Simulation summary

Crystal  Space group  System  Functional  Remark  Result  measured
TaMoSe4  P-6m2, no. 187  substitutional chlorine impurity at the selenium site (ClSe) (next to 3 Mo), 1 in 16  optB88-vdW  -  DOS near E_F (about ±0.4 eV) 0.451 states/eV per atom  -
SrIrP  P213, no. 198  -  r2SCAN+rVV10  -  DOS near E_F (about ±0.4 eV) 0.230 states/eV per atom  -
CsMn2P2  I4/mmm, no. 139  -  SCAN  -  DOS near E_F (about ±0.4 eV) 0.579 states/eV per atom; spin polarisation in the vicinity of the Fermi level -22.42 %; largest atomic spin magnetic moment 2.266 Bohr magnetons  ordered moment 2.94 μB (for Mn, 3.5 K, neutron powder diffraction)
TaAg3  I4/mmm, no. 139  -  rSCAN  -  DOS near E_F (about ±0.4 eV) 0.464 states/eV per atom  -
Au9Cd3SnPb2  R3, no. 146  -  revPBE  -  DOS near E_F (about ±0.4 eV) 0.320 states/eV per atom  -
Si4GeC3  P-43m  -  DFT-PBEsol  doubtful  DOS near E_F (about ±0.4 eV) 0.124 states/eV per atom  -
MoGeSi  I4mm, no. 107  neutral germanium-on-molybdenum antisite (GeMo), 27-atom cell  DFT (r2SCAN)  -  DOS near E_F (about ±0.4 eV) 0.260 states/eV per atom  -
TiTaCo3Al3  P-4m2, no. 115  neutral aluminum-on-titanium antisite (AlTi), 32-atom cell  DFT-PBEsol  -  DOS near E_F (about ±0.4 eV) 0.979 states/eV per atom  -
VFe3N  P4/mmm, no. 123  -  DFT (r2SCAN)  doubtful  DOS near E_F (about ±0.4 eV) 0.858 states/eV per atom; spin polarisation in the vicinity of the Fermi level -43.89 %; largest atomic spin magnetic moment 2.780 Bohr magnetons  -
Cd3S2Se  P-3m1, no. 164  substitutional bismuth impurity at the sulfur site (BiS), 12.5% Bi  DFT-PBEsol  -  DOS near E_F (about ±0.4 eV) 0.237 states/eV per atom  -
Hf2Ti3N5  I4/mmm, no. 139  neutral vacant nitrogen site (VN) (next to 5 Hf and 1 Ti), 50-atom cell  DFT-PBEsol  -  DOS near E_F (about ±0.4 eV) 0.392 states/eV per atom  -
Zr3Ta3Al2C4  P-3m1, no. 164  -  LAK  -  DOS near E_F (about ±0.4 eV) 0.284 states/eV per atom  -
rock-salt HfN  Fm-3m  B substituting for N, 1 in 16  DFT-PBE  -  DOS near E_F (about ±0.4 eV) 0.299 states/eV per atom  -
Pt2AgZn  Pmmm  neutral Pt-on-Zn antisite, under +1% of biaxial strain in the (100) plane ({100} on the underlying tetragonal axes), 32-atom cell  DFT-PBE  -  DOS near E_F (about ±0.4 eV) 0.438 states/eV per atom  -
Pt2Ge  P31m, no. 157  substitutional aluminum impurity at the germanium site (AlGe) (site 2 of 2), 1 in 9  WC  -  DOS near E_F (about ±0.4 eV) 0.277 states/eV per atom  -
HfTaC2  P4/mmm, no. 123  substitutional boron impurity at the carbon site (BC) (next to 2 Hf and 4 Ta), 1 in 16  DFT (LDA)  -  DOS near E_F (about ±0.4 eV) 0.242 states/eV per atom  -